DFT results

[DFT-PBEsol] trigonal Nb2CoCuSn2 intermetallic (No. 156), uniaxially strained by +4.5% along [1-100]: DOS within ~0.2 eV of EF = 0.824 states/eV per atom, strain-induced change in total energy = 10.06 meV per atom, longitudinal stress in uniaxial tension (+) or compression (−) = 2.799 GPa
[PBE+D3(BJ)] rhombohedral In4PAsSb2 (No. 160), (0001) plane strained biaxially by -0.5% (remark: doubtful): DOS within ~0.2 eV of EF = 0.051 states/eV per atom
[PET-OMat-S (machine-learned potential)] Li4CoF7 (F-43m), +0.75% biaxial strain in the (001) plane: atomic volume = 12.2 Å³ per atom
[SevenNet-l3i5 (machine-learned potential)] tetragonal HfNbCN (No. 123): bulk modulus = 286 GPa
[DFT-PBE] tetragonal barium indium niobate (No. 123), (001) plane strained biaxially by -0.5%: calculated lowest direct bandgap = 1.511 eV
[DFT-PBEsol] tetragonal calcium lead tin selenide CaPbSn2Se6 (No. 123): volumetric mass density = 5.603 g/cm3, mean nearest-neighbour distance = 2.816 Å, lattice parameter a = 5.166 Å, unit-cell edge length c = 10.64 Å, average of the 20 shortest interatomic distances from the Ca site = 4.171 Å
[DFT-PBE] cubic chromium copper aluminum carbide Cr3CuAl2C (No. 227): formation enthalpy = -0.10 eV per atom
[DFT (r2SCAN)] CdHgZn2S4 (Cm): atomic volume = 22.5 Å³ per atom
[PBEsol+D3(BJ)] trigonal Cd2AsCl (No. 156): lowest zone-centre optic mode frequency (negative when imaginary) = 24.02 cm⁻¹
[PET-OMAD-S (machine-learned potential)] orthorhombic ordered Cu3Sn0.5Si0.5 (No. 25), uniaxially strained by +2.4% along [010]: atomic volume = 12.8 Å³ per atom
[MACE-MPA-0 (machine-learned potential)] orthorhombic Pb2CGe (No. 31): Hill shear modulus = 18.18 GPa, E_Hill = 48.36 GPa
[DFT-PBEsol] InGaP2 (Cm), +1.5% uniaxial strain along [100], other dimensions held: electron effective mass m* = 0.07 m₀; vs measured: InGaP2 (alloy, F-43m): electron mass = 0.092 m_e (film, optically detected cyclotron resonance)